Q: What does LDA give for MoSTe [R3m]?
A: The lowest optical phonon at the zone centre (negative if imaginary) is 162.5 cm⁻¹.

Task: estimate the r²SCAN result for HfTiTa2Si4 [Pmm2].
Answer: formation energy -0.32 eV per atom

Q: What does GGA-PBEsol give for PbBi₅ [P6̄2m] (pressure: 3 GPa)?
A: The lattice constant a is 6.008 Å, the lattice constant c is 5.512 Å, the density is 12.07 g/cm³, the mean distance to the nearest neighbour is 3.405 Å, the shortest distance from Pb to its first shell of neighbours is 3.411 Å and the longest distance from Pb to its first shell of neighbours is 3.469 Å.

Q: What does AM05 give for AuAl [Pm3̄m] (remark: doubtful: it includes the strain energy of another functional's geometry)?
A: The energy relative to the Cmmm structure is 8.07 meV/atom.

Q: What does GGA-PBE give for LiSbS₃ [R3c]?
A: The elastic constant C13 is 27.93 GPa, the elastic constant C33 is 82.96 GPa, the elastic constant C44 is 25.09 GPa, the Poisson's ratio (Hill average) is 0.261, the longitudinal speed of sound in a polycrystal is 4.635 km/s and the transverse speed of sound in a polycrystal is 2.636 km/s.

Task: estimate the LDA result for CeYCo₄Si₄ [C2/m] (remark: doubtful).
Answer: density of states within about 0.2 eV of the Fermi level 0.862 states/eV per atom

Task: estimate the MACE-MPA-0+D3(BJ) (machine-learned potential) result for AgLiTa₂O₆ [Cmmm].
Answer: formation energy -2.48 eV per atom

Task: estimate the PET-OMAD-S (machine-learned potential) result for AlInSb₂ [P4̄m2] (uniaxial [001] strain of +1.5%, laterally clamped).
Answer: lowest optical phonon at the zone centre (negative if imaginary) 54.80 cm⁻¹

Q: What does SCAN give for Y₃TiO₆ [P6̄2m]?
A: The calculated band gap is 0.00 eV.

Task: estimate the LDA result for titanium disulfide [P3̄m1] (ε_biax = +3% in the (0001) plane).
Answer: lowest optical phonon at the zone centre (negative if imaginary) 148.3 cm⁻¹

Q: What does GGA-PBEsol give for Y₄InN₅ [R3̄m]?
A: The hole mass (harmonic mean over directions) is 0.446 m_e, the shear modulus (Hill average) is 106.7 GPa, the Young's modulus (Hill average) is 265.2 GPa, the elastic constant C11 is 331.2 GPa and the elastic constant C12 is 99.59 GPa.

Q: What does GGA-PBE give for ScInN₂ [Pmmn]?
A: The mean electron effective mass is 0.27 electron masses.

Task: estimate the GGA-PBEsol result for Ga₇AlP₈ [P3m1] (ε_biax = -3% in the (0001) plane).
Answer: lattice constant a 3.720 Å, lattice constant c 25.60 Å, density 4.129 g/cm³, mean distance to the nearest neighbour 2.309 Å, shortest distance from P to its first shell of neighbours 2.308 Å and longest distance from P to its first shell of neighbours 2.366 Å

Task: estimate the r²SCAN result for YSc₄GaN₆ [Cm].
Answer: density 4.966 g/cm³, mean distance to the nearest neighbour 2.188 Å, lattice constant a 14.08 Å, lattice constant b 3.215 Å, lattice constant c 6.402 Å and β of the conventional cell 102.8 °

Task: estimate the GGA-PBEsol result for CdSnSi₂O₇ [C2] (ε_biax = +1.5% in the (001) plane).
Answer: calculated smallest direct gap 2.429 eV

Q: What does r²SCAN give for w-boron nitride (ε_biax = +1.5% in the (0001) plane) (remark: without LO-TO splitting)?
A: The highest zone-center phonon frequency is 1124 cm⁻¹.
In the lab, unstrained BN (hexagonal, AA' stacking, P63/mmc) shows a highest zone-centre phonon of 1366 cm⁻¹ (Raman spectroscopy).

Task: estimate the r²SCAN result for Si2SnGe [P31m].
Answer: volume 24.1 Å³ per atom

Q: What does LDA give for YVZr₂ [P3m1] (constrained to the YHfZr₂ lattice)?
A: The net magnetic moment is 0.36 μB per atom.

Task: estimate the MACE-MPA-0 (machine-learned potential) result for PdNiIn₃ [P3m1] (uniaxial [112̄0] strain of +1.5%, laterally clamped).
Answer: energy relative to the unstrained cell 1.698 meV/atom and uniaxial stress, positive in tension 1.831 GPa

Task: estimate the PET-OMAD-S (machine-learned potential) result for MgZnSn₂O₆ [Pm] (uniaxial [010] strain of +1.5%, laterally clamped).
Answer: energy relative to the unstrained cell 1.605 meV/atom and uniaxial stress, positive in tension 2.846 GPa

Task: estimate the LDA result for SrZrO3 [Amm2].
Answer: density 5.449 g/cm³, mean distance to the nearest neighbour 2.127 Å, lattice constant a 4.086 Å, lattice constant b 5.778 Å, lattice constant c 5.856 Å and mean distance from the Sr site to its first shell of neighbours 2.550 Å
In experiments on SrZrO3 (Pnma), the density is 5.48 g/cm³.

Q: What does MACE-MPA-0 (machine-learned potential) give for LaLuAl₂O₆ [I4̄2m] (ε_biax = +3% in the (001) plane)?
A: The energy relative to the unstrained cell is 16.63 meV/atom and the mean in-plane stress, positive in tension is 7.913 GPa.

Q: What does GGA-PBE give for filled skutterudite CaFe₄Sb₁₂ (remark: doubtful: it includes the strain energy of another functional's geometry)?
A: The formation energy is -0.04 eV per atom.

Q: What does PET-OMat-S (machine-learned potential) give for Ba₂SnTiO₆ [P4/mmm] (pressure: 8 GPa)?
A: The volume is 13.2 Å³ per atom.